Simulation summary

Ca₂MoO₅ [C2, No. 5], at 3 GPa
functional: PET-OMAD-S (machine-learned potential)
lowest optical phonon at the zone centre (negative if imaginary): 153.8 cm⁻¹

LaBiV₂O₈ [I4̄m2, No. 119]
functional: PBEsol+U
calculated band gap: 3.17 eV

Ca₂Al₂O₅ [Ima2, No. 46]
functional: r²SCAN
lowest optical phonon at the zone centre (negative if imaginary): 161.1 cm⁻¹
mean electronic relative permittivity: 3.209
long-wavelength refractive index (mean over directions): 1.792

YScIn2N4 [R-3m]
functional: MACE-MPA-0 (machine-learned potential)
shear modulus (Hill average): 75.54 GPa
Young's modulus (Hill average): 191.1 GPa
elastic constant C11: 284.6 GPa
elastic constant C12: 94.79 GPa
elastic constant C13: 67.78 GPa
elastic constant C33: 209.6 GPa

Ta₂Nb₂CN [P3m1, No. 156], (0001) in-plane biaxial strain of +2%
functional: r²SCAN
lowest optical phonon at the zone centre (negative if imaginary): 69.55 cm⁻¹

PtGe2 [Pnnm], -1% biaxial strain in the (001) plane
functional: PET-OMAD-S (machine-learned potential)
volume: 17.4 Å³ per atom
measured: unstrained PtGe2 (Pnnm): volume 17.39 Å³/atom (diffraction)

LuMoN₃ [Cmcm, No. 63]
functional: mBEEF
remark: doubtful
mean electron mass: 0.79 electron masses

PtCo₃Si₄ [R3, No. 146]
functional: r²SCAN
energy of formation: -0.41 eV per atom

ordered BeZnTe₁.₅S₀.₅ [Cm, No. 8]
functional: r²SCAN
density: 5.058 g/cm³
mean distance to the nearest neighbour: 2.363 Å
lattice constant a: 13.25 Å
lattice constant b: 4.025 Å
lattice constant c: 7.050 Å
β of the conventional cell: 100.2 °

InBN₂ [P4̄m2, No. 115], (110) in-plane biaxial strain of -1.5%
functional: BLYP
calculated smallest direct gap: 1.104 eV

Zr₄Al₅B₃ [P6̄m2, No. 187]
functional: PET-OMAD-S (machine-learned potential)
elastic Debye temperature: 549.6 K

Ba6NaCd2In3 [Immm], -1% biaxial strain in the (010) plane
functional: HSE06
density of states within about 0.4 eV of the Fermi level: 0.702 states/eV per atom
energy relative to the unstrained cell: 0.634 meV/atom
mean in-plane stress, positive in tension: -0.317 GPa